At the DFT (r2SCAN) level, In5P2As3 (space group Cm) shows an E_f of -0.4 eV per atom. According to hybrid DFT (HSE06), Zr2N (space group Pnnm) has a calculated energy gap of 0.0 eV. According to AM05, AlMg (space group Pm-3m) (remark: without LO-TO splitting) has a maximum zone-center phonon frequency (no LO-TO splitting) of 276 cm^-1. At the DFT (PBEsol) level, Ba3Hf2PbO9 (space group P-3m1) (remark: doubtful: two programs disagree under PBEsol) shows a static dielectric constant of 45. At the DFT (r2SCAN) level, AuCsS (space group Cmcm) shows an average volume per atom of 34 Å³ per atom. According to DFT (PBEsol), In3Sc4N7 (space group R-3m) has a lowest Γ-point phonon frequency excluding acoustic modes (imaginary reported as negative) of 70.73 cm^-1. According to DFT-LDA, TiHfSi (space group P4/nmm) has a density of states within about 0.2 eV of the Fermi energy of 0.781 states/eV per atom and a structural energy difference relative to the P-62m form of 13.74 meV atom⁻¹. At the DFT (PBEsol) level, MgSiO3 post-perovskite (space group Cmcm) (-1% uniaxial strain along [010]) (remark: without LO-TO splitting) shows a maximum zone-center phonon frequency (no LO-TO splitting) of 803 cm^-1. Measurements on unstrained MgSiO3 (R-3) find a highest zone-centre phonon of 802 cm⁻¹ (powder, 293 K, Raman spectroscopy). At the HISS level, CaZnGe (space group P63/mmc) shows an average volume per atom of 22 Å³ per atom. According to HISS, SnZrSe2Te2 (space group C2/m) has a density of states within about 0.4 eV of the Fermi energy of 0.112 states/eV per atom. At the hybrid DFT (HSE06) level, HfLiNO (space group Pmmn) (remark: doubtful) shows a harmonic mean of the directional hole effective masses of 0.413 m_e. At the DFT (r2SCAN) level, LuCuGa (space group P63/mmc) shows a ρ of 9.545 g/cm³, an average nearest-neighbor distance of 2.642 Å, a lattice parameter a of 4.272 Å, a lattice parameter c of 6.785 Å and a mean bond length between the Ga site and its 10 nearest neighbours of 2.875 Å.